We ran HSEsol on Rb2Sb3Tl (R3m) and found that its theoretical band gap is 0.8 eV.
When LaNiSn3 (Pm-3m) is calculated with DFT-r2SCAN, the theoretical band gap is 0.0 eV.
We ran r2SCAN+D4 on LuOCl (lutetium oxychloride) (Pmmn) and found that its theoretical band gap is 5.6 eV.
As measured, Bi2O3 (P21/c) has a band gap of 2.8 eV (approximate). When Bi2O3 (bismuth trioxide) (Cmc2_1) is calculated with DFT-HSE06, the theoretical band gap is 3.0 eV.
When K2COS2·2H2O (P1) is calculated with DFT-HSE06, the theoretical band gap is 3.9 eV.
We ran r2SCANh on GeHInSr (P3m1) and found that its theoretical band gap is 1.1 eV.
When AlBiSe3 (Ama2) is calculated with DD-RSH-CAM with spin-orbit coupling, the theoretical band gap is 1.9 eV.
When Ca4NiO5 (C2/m) is calculated with r2SCAN+U, the theoretical band gap is 3.7 eV.
We ran DFT-HSE06 on Pb2MgWO6 (lead magnesium tungstate) (R3) and found that its theoretical band gap is 3.4 eV.
As measured, BiNbO4 (Pnna) has a band gap of 3.08 eV (powder, diffuse reflectance). When BiNbO4 (Cmc21) is calculated with DFT-HSE06, the theoretical band gap is 3.6 eV.
When ordered Cs1.5Rb0.5Se (Pmc2_1) is calculated with DFT-HSE06, the theoretical band gap is 2.9 eV.
We ran DFT-PBE on IK4LiO6 (C2/m) and found that its theoretical band gap is 2.1 eV.
When F13Sb4Tl (I-4) is calculated with DFT-HSE06, the theoretical band gap is 6.0 eV.
When HgSb2Te5Tl2 (P3m1) is calculated with DFT-HSE06, the theoretical band gap is 0.6 eV.
When V4IrPtB4 (Immm) is calculated with DFT-r2SCAN, the theoretical band gap is 0.0 eV.
When Br2Cl2GaNa (Cmcm) is calculated with r2SCAN+rVV10, the theoretical band gap is 4.2 eV.
When CsKPt2Te4 (Cm) is calculated with DFT-HSE06, the theoretical band gap is 1.2 eV.
Experimentally, Li2Se4SnZn (Pc) has a band gap of 2.0 eV (monoclinic). When wurtz-kesterite Li2Se4SnZn is calculated with G0W0 with spin-orbit coupling, the theoretical band gap is 3.0 eV.
We ran DFT-HSE06 on Mg2ZnN2 (P42/nmc) and found that its theoretical band gap is 1.5 eV.
When In3Mg (P4/mmm) is calculated with DFT-PBE, the theoretical band gap is 0.0 eV.
When Rb2Te3 (Pmmn) is calculated with DFT-HSE06, the theoretical band gap is 1.5 eV.
When SrN (strontium mononitride) (P-62m) is calculated with DFT-r2SCAN, the theoretical band gap is 0.9 eV.
When NaAgAl2Te4 (I-4) is calculated with DFT-HSE06, the theoretical band gap is 2.4 eV.
We ran r2SCAN+U on MnO16TeTi6 (Cmm2) and found that its theoretical band gap is 0.9 eV.